Calculated properties

With r2SCAN meta-GGA, we obtain for the (100) MoSn₅ surface [I4/mcm, No. 140] (7.1 Å slab) a computed band gap of 0.00 eV.
Calculations on La₂Ni₂O₅ [C2/c, No. 15] with HISS yield a computed band gap of 3.38 eV.
In the lab, AgNbO3 (Pbcm) shows an optical gap of 2.8 eV (roughly, at an unstated temperature, by optical absorption, on a polycrystal). With HSE06 hybrid DFT, we obtain for AgNbO₃ [P2₁/c, No. 14] a computed band gap of 3.12 eV.
With B1WC, we obtain for MgZn₅STe₂Se₃ [Pm, No. 6] a computed band gap of 1.96 eV.
Calculations on the (100) Ti₂Co₃Al surface [Cmmm, No. 65] (8.2 Å slab) with GGA-PBEsol yield a computed band gap of 0.00 eV.
Calculations on the (11-20) ZrInSeS surface [R3m, No. 160] (5.4 Å slab) with r²SCAN+SOC yield a computed band gap of 0.00 eV.
With r²SCAN+SOC, we obtain for WSnS₂Se₂ [Cm, No. 8] a computed band gap of 0.00 eV.
Calculations on the (001) surface of YPt4Ge [Pmma] (6.8 Å film) with GGA-PBEsol yield a computed band gap of 0.00 eV.
With vdW-DF2, we obtain for a (110)-cut slab of CaP₃ (with a thickness of about 11 Å) a computed band gap of 0.00 eV.
With HISS, we obtain for a two-dimensional structure of Ac₂SiBr₂ [P-3m1, No. 164] (layer count 2) a computed band gap of 1.02 eV.
Calculations on the (10-10) surface of Fe2Co2PtNi [P-3m1] (7.0 Å film) with GGA-PBEsol yield a computed band gap of 0.00 eV.
When bulk BeO (P63mc) is measured, the band gap is 10.6 eV. Calculations on the (0001) surface of BeO [P63/m] (8.3 Å film) with SCAN yield a computed band gap of 6.55 eV.
Calculations on the (001) YAu₂ surface [I4/mmm, No. 139] (17.9 Å slab) with vdW-DF3-opt2 yield a computed band gap of 0.00 eV.
Calculations on the (001) TaAlB surface [Cmcm, No. 63] (7.7 Å slab) with DFT-LDA yield a computed band gap of 0.00 eV.
Calculations on AuCoS₂ [R-3m, No. 166] with HSE06 hybrid DFT yield a computed band gap of 1.25 eV.
With HISS, we obtain for the (100) Mg₂Zn₃S₅ surface [Imm2, No. 44] (5.8 Å slab) a computed band gap of 4.34 eV.
With SG4, we obtain for BaSrIrAl [Cm, No. 8] a computed band gap of 0.00 eV.
Calculations on the (10-10) Ti₃Mo₃Ge₂Si surface [P-62m, No. 189] (12.0 Å slab) with HSE06 hybrid DFT yield a computed band gap of 0.00 eV.
With HSE06 hybrid DFT, we obtain for the (100) NbWB surface [Cmcm, No. 63] (4.9 Å slab) a computed band gap of 0.00 eV.
Calculations on the (11-20) V₂Mn₃CoSi₂ surface [R3m, No. 160] (7.9 Å slab) with r2SCAN meta-GGA (remark: doubtful) yield a computed band gap of 0.00 eV.
Calculations on the (0001) Mg₄In₃ surface [P6₃/m, No. 176] (7.9 Å slab) with HISS yield a computed band gap of 0.00 eV.
Calculations on a (0001)-cut slab of Au₂Ag₃ (~12 Å thick ({111} of the parent cubic lattice), outermost Ag replaced by Pd) with r2SCAN meta-GGA yield a computed band gap of 0.00 eV.
Calculations on the (11-20) Ga₅PAs₃Sb surface [R3m, No. 160] (4.0 Å slab) with HISS yield a computed band gap of 2.39 eV.
Experimentally, SiO2 (quartz, P3121) has a band gap of 9.0 eV (approximate). With DFT-LDA, we obtain for SiO2 [P6222] a computed band gap of 5.47 eV.
With HSE06 hybrid DFT, we obtain for the (100) K₂Sn₃Te₅ surface [C2/m, No. 12] (13.6 Å slab) a computed band gap of 0.65 eV.
Calculations on the (010) Ga₄AlP₄Sb surface [Cm, No. 8] (7.9 Å slab) with HISS+SOC yield a computed band gap of 2.02 eV.
Calculations on NbI₃Br [C2/m, No. 12] with PBEsol+DMFT yield a computed band gap of 0.34 eV.
Calculations on the (110) surface of Sr2MgBi2 [Cmc21] (18.8 Å film) with HSE06 hybrid DFT yield a computed band gap of 0.82 eV.
Calculations on the (11-20) HfAuZn₄ surface [P6/mmm, No. 191] (4.3 Å slab) with r²SCAN+D3(BJ)+SOC yield a computed band gap of 0.00 eV.
With GGA-PBEsol, we obtain for a (111)-cut slab of V (ca. 8 Å thick, outermost vanadium exchanged for titanium) a computed band gap of 0.00 eV.
Experimentally, V2CGe (MAX phase, P63/mmc) has a band gap of 0 eV (a metal, no gap). With HSE12s, we obtain for V₂CGe [R3m, No. 160] a computed band gap of 0.00 eV.
With r2SCAN meta-GGA, we obtain for BaSI [C2/m, No. 12] a computed band gap of 1.69 eV.